Compound	Symmetry	Case	Theory	Remark	Result	experiment
Ba1 Ca1 O6 Ti2	Amm2	-	PBE	-	volume 13 Å³ per atom	-
Hf1 Si4 Ta1 Ti2	Pmmm	-	WC	doubtful: it includes the strain energy of another functional's geometry	formation energy -0.5 eV per atom	-
Mo1 N6 Ta2 W3	P3m1	+2% (112̄0) biaxial strain	PBE	-	calculated band gap 0.0 eV	-
Sn5Ge2Si3	R3m	-	r²SCAN+rVV10	-	calculated band gap 0.0 eV	-
O4 Sn1 Te1	Cmmm	-	PET-OMat-S (machine-learned potential)	-	volume 14 Å³ per atom	-
O10 Ta3 V1	Amm2	-	PBEsol	-	formation energy -2.7 eV per atom	-
MgZnSe2	P3m1	-	PBEsol	-	mean electron effective mass 0.14 electron masses	-
Pb2SeTe	R3m	-	PET-OMat-S (machine-learned potential)	doubtful: it relaxed to a cell whose proportions differ from the given one's by over 8%; without LO-TO splitting	highest zone-center phonon frequency 130 cm⁻¹	-
As1 In2 P1	F4̄3m	-	revPBE	doubtful: the gap is so narrow that the bands may be inverted	mean electron effective mass 0.02 electron masses	-
Br1 Ge1 I1	-	free-standing 2D crystal, biaxial in-plane strain ε = +1.5%	r²SCAN	doubtful	electron affinity 4.2 eV	-
Ge1 Mg1 O3	P4mm	pressure: 1 GPa	GW (G0W0 from LDA)	-	calculated band gap 3.6 eV	Ge1 Mg1 O3 (Pbca) at ambient pressure: optical gap 5.68 eV (polycrystal, 295 K, diffuse reflectance)
Ba3 O9 Ti2 Zr1	Pmm2	+1.2% (001) biaxial strain	r²SCAN	-	energy relative to the unstrained cell 3.651 meV/atom; mean in-plane stress, positive in tension 3.765 GPa	-
cubic Si₃N₄	-	+1.5% biaxial (001) strain at constant perpendicular cell length	HSE06@PBE	-	calculated smallest direct gap 4.517 eV	unstrained Si3N4 (cubic spinel, Fd-3m): band gap 4.8 eV (powder, soft X-ray absorption and emission spectroscopy)
S1 Se1 Sn1	-	free-standing 2D crystal, +1.5% in-plane uniaxial strain perpendicular to the shortest lattice vector	PET-OMat-S (machine-learned potential)	-	energy relative to the unstrained cell 1.598 meV/atom; uniaxial stress, positive in tension 0.818 N/m	-
Ga2 In3 Sb5	R3m	+1.5% (0001) biaxial strain	PBEsol	-	energy relative to the unstrained cell 4.000 meV/atom; mean in-plane stress, positive in tension 1.316 GPa	-
Ag5 In3 O4	C2/m	-	PBEsol	-	density of states within about 0.4 eV of the Fermi level 0.286 states/eV per atom	-
ε-FeSi	P2₁3	-0.5% (111) biaxial strain	LDA	doubtful: the gap is so narrow that the bands may be crossed or inverted	calculated smallest direct gap 0.139 eV	unstrained FeSi (cubic FeSi (B20), P213): smallest direct gap 0.07 eV (single crystal, 7 K, spectroscopic ellipsometry)
Co1 Fe1 Pt1	P3m1	-	EAM (force field)	-	lowest optical phonon at the zone centre (negative if imaginary) 75.57 cm⁻¹	-
B1 In5 N4 P2	P3m1	-2% (0001) biaxial strain	PBEsol	-	energy relative to the unstrained cell 9.148 meV/atom; mean in-plane stress, positive in tension -4.526 GPa	-
BC8 C	-	+2.4% biaxial (110) strain at constant perpendicular cell length	r²SCAN	-	mean electron effective mass 0.40 electron masses	unstrained C (diamond, Fd-3m): electron mass 0.386 m_e (single crystal, conductivity, time-resolved cyclotron resonance)
Cd2 Cl1 P1	-	free-standing 2D crystal, +0.8% in-plane uniaxial strain perpendicular to the shortest lattice vector	WC	-	calculated band gap 0.0 eV	-
Al2 Ga1 In1 N4	P4/mmm	-	revPBE	doubtful	hole mass (harmonic mean over directions) 0.461 m_e	-
epsilon-TiH2	I4/mmm	-	rSCAN	-	density of states within about 0.2 eV of the Fermi level 0.335 states/eV per atom; mean Fermi velocity 2.777 10⁵ m/s	-
Cs1 H2 Rb1	R3̄m	-	PBE+D3	-	shear modulus (Hill average) 7.61 GPa; Young's modulus (Hill average) 18.06 GPa; elastic constant C11 19.16 GPa; elastic constant C12 4.46 GPa; elastic constant C13 5.21 GPa	-